Task: estimate the DFT-r2SCAN result for trigonal HfWSi2C4(11-20) (P3m1, no. 156) (4.8 Å film).
Answer: surface energy σ 1.8 J m⁻²

Q: What does PET-OMat-S (machine-learned potential) give for monoclinic Be2ZnHgS4 (Pm, no. 6)?
A: The VRH shear modulus G is 37.39 GPa, the VRH Young's modulus is 95.54 GPa, the highest Γ-point phonon frequency of the simulation cell is 562.9 1/cm, the mixing energy relative to BeZnS2 and BeHgS2 in the Pmn21 structure is 7.136 meV per atom, the Voigt-Reuss-Hill Poisson ratio ν_VRH is 0.278 and the longitudinal sound velocity v_l (polycrystalline) is 5.110 km/s.

Task: estimate the DFT-HSE06 result for rhombohedral RbNdO2 (R-3m, no. 166) (remark: doubtful).
Answer: calculated E_gap 4.0 eV

Task: estimate the optB86b-vdW result for hexagonal LaPtPdIn(10-10) (P63mc, no. 186) (4.0 Å film).
Answer: work function Φ 3.4 eV

Q: What does DFT-r2SCAN give for tetragonal MoCo8(001) (I4/mmm, no. 139) (7.0 Å film) (remark: doubtful)?
A: The magnetic moment is 1.5 μB per atom.

Q: What does WC give for orthorhombic Nb6Mo5Ru(001) (Immm, no. 71) (20.3 Å film) (remark: doubtful: it includes the strain energy of another functional's geometry)?
A: The surface energy σ is 2.9 J m⁻².

Task: estimate the DFT-r2SCAN result for tetragonal YZn2Al2 (I4/mmm, no. 139).
Answer: lattice constant a 4.079 angstrom and lattice parameter c 10.91 angstrom

Q: What does SevenNet-0 (machine-learned potential) give for orthorhombic La4Zn8InGa3 (Fmm2, no. 42)?
A: The ΔE_f is -0.4 eV per atom.

Q: What does DFT-PBEsol give for tetragonal TaRh2Zn(100) (I4/mmm, no. 139) (8.1 Å film)?
A: The DOS within ~0.2 eV of E_F is 0.764 states/eV per atom.

Q: What does DFT-r2SCAN give for Pd substituting for Ag (site 2 of 2) in PtAgO2 (P2/m) (1 in 6)?
A: The cell spin magnetic moment is 1 Bohr magnetons and the highest spin moment of any atom is 0.572 Bohr magnetons.

Q: What does MS-B86bl give for orthorhombic ZrPtSi2 (Cmcm, no. 63) (remark: doubtful: it includes the strain energy of another functional's geometry)?
A: The ΔE_f is -0.8 eV per atom.

Q: What does PBEsol+DMFT give for hexagonal Co5Cu (P-6m2, no. 187)?
A: The calculated E_gap is 0.0 eV.

Task: estimate the DFT-HSE06 result for orthorhombic ZrRh2(100) (Pnma, no. 62) (11.1 Å film).
Answer: work function Φ 3.8 eV

Task: estimate the DSH result for hexagonal gallium(II) selenide (P-6m2, no. 187).
Answer: calculated largest spacing between adjacent energy levels near the Fermi level 2.308 eV and calculated electronic gap between occupied and empty levels 2.308 eV
Experiment gives it a band gap of 2.0 eV (300 K).

Q: What does DFT-PBEsol give for Mn substituting for Ta (14-fold site) in Ta3W2Mo4 (P-3m1) (1 in 12)?
A: The DOS within ~0.4 eV of E_F is 0.493 states/eV per atom.

Q: What does DFT-r2SCAN give for a neutral Al vacancy in La3Ga3Al (P-1) (28-atom cell)?
A: The average displacement of first-nearest-neighbor atoms away from the defect site is 0.063 angstrom and the largest displacement of a host atom is 0.400 angstrom.